Computed values

TiPtSi₂ in P4/mmm, tetragonal, with the lattice vectors of TiNiSi₂ / DFT (PBE) / elastic stiffness constant C44: 49.09 GPa
rock-salt ZrN in Fm-3m / optB88-vdW / elastic stiffness constant C44: 118.7 GPa / νH: 0.251 / longitudinal sound speed in the polycrystalline material: 7.968 km s⁻¹ / transverse elastic wave velocity in the polycrystal: 4.597 km s⁻¹ / θD from elastic constants: 661.0 K; vs experimental value: C44 138 GPa (rock salt), Poisson's ratio 0.25, Debye temperature 515 K (calorimetric)
Mg₂CdBiCl₃ in P4/mmm, tetragonal / DFT (PBE) / elastic stiffness constant C44: 17.44 GPa
ordered AlP₀.₅As₀.₅ in P3m1, trigonal / PET-OMat-S (machine-learned potential) / elastic stiffness constant C44: 35.79 GPa / νH: 0.259 / theoretical Vickers hardness (Hv, empirical model): 6.412 GPa / longitudinal sound speed in the polycrystalline material: 6.607 km s⁻¹ / transverse elastic wave velocity in the polycrystal: 3.765 km s⁻¹ / θD from elastic constants: 443.6 K
Ti₂NCl in P6̄m2, hexagonal / PET-OMAD-S (machine-learned potential) / elastic stiffness constant C44: 118.7 GPa / νH: 0.192 / longitudinal sound speed in the polycrystalline material: 7.521 km s⁻¹ / transverse elastic wave velocity in the polycrystal: 4.643 km s⁻¹ / θD from elastic constants: 667.5 K
AuCuSn₂ in P3̄1m, trigonal / PET-OMat-S (machine-learned potential) / elastic stiffness constant C44: 34.60 GPa / νH: 0.288 / longitudinal sound speed in the polycrystalline material: 3.479 km s⁻¹ / transverse elastic wave velocity in the polycrystal: 1.899 km s⁻¹ / θD from elastic constants: 225.9 K
Co in Fm3̄m, cubic / DFT (PBEsol) / elastic stiffness constant C44: 162.4 GPa / largest local magnetic moment (spin contribution): 1.612 μ_B / transverse elastic wave velocity in the polycrystal: 3.473 km s⁻¹ / θD from elastic constants: 529.0 K; vs experimental value: C44 92 GPa (298 K), Debye temperature 410 K (cubic); Co (P63/mmc): transverse speed of sound 3000 m/s, or 3 km/s; Co (cubic close-packed (fcc), nanocrystalline, Fm-3m): ordered moment 1.8 μB (film, 21.6 nm, for Co, 300 K, SQUID magnetometry)
GaBAs2 in P3m1 / PET-OMAD-S (machine-learned potential) / elastic stiffness constant C44: 43.90 GPa / νH: 0.250 / theoretical Vickers hardness (Hv, empirical model): 8.043 GPa / longitudinal sound speed in the polycrystalline material: 5.472 km s⁻¹ / transverse elastic wave velocity in the polycrystal: 3.157 km s⁻¹ / θD from elastic constants: 399.0 K
Ga₂CS in P3m1, trigonal / PET-OMAD-S (machine-learned potential) / elastic stiffness constant C44: 35.80 GPa / νH: 0.243 / longitudinal sound speed in the polycrystalline material: 5.829 km s⁻¹ / transverse elastic wave velocity in the polycrystal: 3.397 km s⁻¹ / θD from elastic constants: 447.0 K
Ga₂AlAs₂Sb in P3m1, trigonal / DFT (PBEsol) / elastic stiffness constant C44: 32.10 GPa / νH: 0.262 / theoretical Vickers hardness (Hv, empirical model): 5.345 GPa / longitudinal sound speed in the polycrystalline material: 4.726 km s⁻¹ / transverse elastic wave velocity in the polycrystal: 2.684 km s⁻¹ / θD from elastic constants: 305.2 K
TaV5C4Si2 in P-3m1 / PET-OMat-S (machine-learned potential) / elastic stiffness constant C44: 165.2 GPa
HfZrCSe in R3m / SevenNet-0 (machine-learned potential) / elastic stiffness constant C44: 63.32 GPa / νH: 0.287 / longitudinal sound speed in the polycrystalline material: 5.129 km s⁻¹ / transverse elastic wave velocity in the polycrystal: 2.805 km s⁻¹ / θD from elastic constants: 366.6 K
Zr3NbO8 in R-3m / SevenNet-0 (machine-learned potential) / elastic stiffness constant C44: 120.5 GPa / νH: 0.322 / longitudinal sound speed in the polycrystalline material: 7.401 km s⁻¹ / transverse elastic wave velocity in the polycrystal: 3.791 km s⁻¹ / θD from elastic constants: 565.1 K
Sc₃Y₂N₅ in R3̄m, rhombohedral / PET-OMat-S (machine-learned potential) / elastic stiffness constant C44: 128.4 GPa
Li₂ZrMoO₆ in R3, rhombohedral / PET-OMAD-S (machine-learned potential) / elastic stiffness constant C44: 66.13 GPa / νH: 0.235 / longitudinal sound speed in the polycrystalline material: 6.350 km s⁻¹ / transverse elastic wave velocity in the polycrystal: 3.739 km s⁻¹ / θD from elastic constants: 561.0 K
CoPtSi4 in P4/mmm / PET-OMat-S (machine-learned potential) / elastic stiffness constant C44: 45.57 GPa